Crystal, Symmetry, Case, Theory, V/N [A^3/atom], lab value
Co2C, Pnnm, -, HSE06, 8.6, volume = 9.38 Å³/atom (diffraction)
Sc2Mn2CoAl, C2/m, -, PET-OMat-S (machine-learned potential), 14.8, -
Sr2Y2O4IBr, P4mm, 2 + 2 superlattice, PBEsol, 21.2, -
AlWNbTa, P4/mmm, periodic 4/4 multilayer, PBEsol, 16.6, -